Simulation summary

r2SCAN+rVV10 gives the Mössbauer signal from 121Sb nuclei in K2Sb4S7 (#15) a mean isomer shift against InSb of -4.52 mm/s. r2SCAN with spin–orbit coupling predicts that KNaSrCl4 (Imma) has a valence spin splitting of 0.00 meV, a valence spin splitting coefficient α of 0.00 eV Å, a conduction spin splitting of 0.00 meV and a conduction spin splitting coefficient α of 0.00 eV Å. r²SCAN gives Ba2La2ZnW2O12 (R-3) an energy above hull of 4 meV/atom, a cohesive energy of 6.31 eV/atom, a density of 7.60 g/cm³ and a formation energy with spin-orbit coupling of -2.970 eV/atom. HSE predicts that C13H14N2O2 (#2) has a calculated band gap of 2.52 eV. r2SCAN+U shifted to the HSE06 gap gives Mg7NiSi4O16 (#2) a refractive index at 589 nm (at 19° from c) of 1.65, a refractive index at 589 nm (at 24° from b) of 1.66 and a refractive index at 589 nm (at 16° from a) of 1.68. HSE predicts that Th(AsO4)Br (#12) has a calculated least direct gap of 4.44 eV, a calculated band gap with spin-orbit coupling of 4.42 eV and a calculated least direct gap with spin-orbit coupling of 4.42 eV. r2SCAN+rVV10 gives KLuS2 (P63/mmc) an electron mass (in the ab plane) of 0.49 m_e and an electron mass (along c) of 0.68 m_e. r²SCAN predicts that Nb3VSn2C2 (P3m1) has an electrons per atom (filled shells, Nb 4d) of 4.2, a band centre from the Fermi level (filled shells, Nb 4d) of -3.34 eV, an electrons per atom (filled shells, V 3d) of 3.9, a band centre from the Fermi level (filled shells, V 3d) of -2.45 eV, an electrons per atom (filled shells, Sn 5s) of 1.4 and a band centre from the Fermi level (filled shells, Sn 5s) of -7.97 eV. r²SCAN predicts that Gd2Mn3Sb4S12 (#2) has a volume of 22.0 Å³ per atom. Experiment gives Gd2Mn3Sb4S12 (C2/m) a volume of 22.04 Å³/atom (293 K, diffraction). r²SCAN predicts that Pd3Zn4 (#71) has a unscreened plasma energy of free electrons of 6.84 eV, a least unscreened plasma energy over polarisations of 5.75 eV, a plasmonic quality −ε1/ε2 at 633 nm of 0.75, a sunlight absorbed by an opaque piece of 29 %, a daylight through a 10 nm film of 35 % and a width of hyperbolic range of 0.00 eV. r²SCAN gives La3ZnAl (#63) a plasma frequency of 2.97 eV, a rms Fermi velocity of 3.86 ×10⁵ m/s, a resistivity times mean free path of 23.1 ×10⁻¹⁶ Ω m², a lowest plasma frequency of 1.90 eV, a highest plasma frequency of 3.55 eV and a resistivity times mean free path along best axis of 16.9 ×10⁻¹⁶ Ω m². r²SCAN predicts that CaCuAuGa2 (#119) has a plasma frequency of 6.46 eV, a rms Fermi velocity of 8.52 ×10⁵ m/s, a resistivity times mean free path of 10.4 ×10⁻¹⁶ Ω m², a lowest plasma frequency of 6.36 eV, a highest plasma frequency of 6.65 eV and a resistivity times mean free path along best axis of 10.1 ×10⁻¹⁶ Ω m². r²SCAN gives NiPt2Cu2 (#12) an elastic constant (C46) of -12.4 GPa. r2SCAN+rVV10 gives LuHI (#166) a states at Fermi level with spin-orbit coupling of 0.08 per eV per atom. r²SCAN gives In (#229) a permittivity at 633 nm (ε1) of -44 and a permittivity at 633 nm (ε2) of 12. r2SCAN+U+rVV10 predicts that MnCl3 (#15) has a mean electron effective mass of 9.30 electron masses. r²SCAN predicts that Hf2Mn3Al (R-3m) has an elastic constant (C11) of 216 GPa, an elastic constant (C12) of 31.6 GPa, an elastic constant (C13) of 35.5 GPa, an elastic constant (C33) of 235 GPa, an elastic constant (C44) of 82.7 GPa and an elastic constant (C14) of 6.9 GPa. r²SCAN gives Na3PoF (#221) a volume of 21.4 Å³ per atom. r²SCAN predicts that Cr3Fe2Si2 (#160) has a net magnetic moment of 0.33 μB per atom. r²SCAN predicts that VFe2Pd6 (#12) has a mean Bader charge (V) of 1.14 e, a mean Bader charge (Fe) of 0.65 e and a mean Bader charge (Pd) of -0.41 e. HSE predicts that Na2CdPuS4 (#10) has a calculated least direct gap of 1.58 eV. r²SCAN predicts that FeWN2 (P63/mmc) has an electrons per atom (filled shells, Fe 3d) of 6.3, a band centre from the Fermi level (filled shells, Fe 3d) of -3.47 eV, an electrons per atom (filled shells, W 5d) of 4.0, a band centre from the Fermi level (filled shells, W 5d) of -4.64 eV, an electrons per atom (filled shells, N 2p) of 4.2 and a band centre from the Fermi level (filled shells, N 2p) of -5.42 eV. r²SCAN gives Zr3Cu3Zn8 (Immm) a plasma frequency of 3.45 eV, a rms Fermi velocity of 3.94 ×10⁵ m/s, a resistivity times mean free path of 17.3 ×10⁻¹⁶ Ω m², a lowest plasma frequency of 2.95 eV, a highest plasma frequency of 3.84 eV and a resistivity times mean free path along best axis of 14.7 ×10⁻¹⁶ Ω m². r²SCAN gives NaClF5 (#63) a reflectance (450 nm) of 19 %, a reflectance (550 nm) of 34 %, a reflectance (633 nm) of 37 % and a reflectance (650 nm) of 37 %. r2SCAN+U predicts that Tl3Cu2PdF9 (#5) has a calculated band gap of 1.72 eV. GW (G0W0@r2SCAN) predicts that MgWF6 (#148) has a calculated least direct gap of 4.27 eV, a distance between the two spins' valence tops of 5.46 eV, a distance between the two spins' conduction bottoms of 0.75 eV, a quasiparticle weight at valence top of 0.80 and a quasiparticle weight at conduction bottom of 0.80. r²SCAN predicts that Eu5O4(SeO3)2Cl3 (#12) (remark: One compound that might be among its lowest competing phases, Eu2O2(SeO3) (structure by analogy, space group Aem2, with 32 atoms in its primitive cell), went uncalculated, so the energy above the hull may be too low) has an energy above hull of 0.0 meV/atom. r2SCAN+U predicts that Li2NpO4 (#62) has an energy above hull of 0.0 meV/atom and a density of 6.54 g/cm³. r²SCAN predicts that CrRh2 (#194) has a largest spin moment within a sphere of 2.45 μB. r²SCAN predicts that EuIn2 (#194) has a nearest neighbours (In–In) of 2.97 Å and a nearest neighbours (Eu–In) of 3.30 Å. r²SCAN predicts that CrPt6Zn (#123) has a states at the Fermi level per eV per atom of its element (Cr 3d) of 2.64, a states at the Fermi level per eV per atom of its element (Pt 5d) of 1.05 and a states at the Fermi level per eV per atom of its element (Zn 3d) of 0.013. r2SCAN+rVV10 predicts that K2CePa2Se6 (#12) has an electrons per atom (filled shells, K 3p) of 6.0, a band centre from the Fermi level (filled shells, K 3p) of -15.27 eV, an electrons per atom (filled shells, Ce 5d) of 1.7, an electrons per atom (filled shells, Ce 4f) of 1.2, a band centre from the Fermi level (filled shells, Ce 4f) of -0.88 eV and an electrons per atom (filled shells, Pa 6d) of 2.3.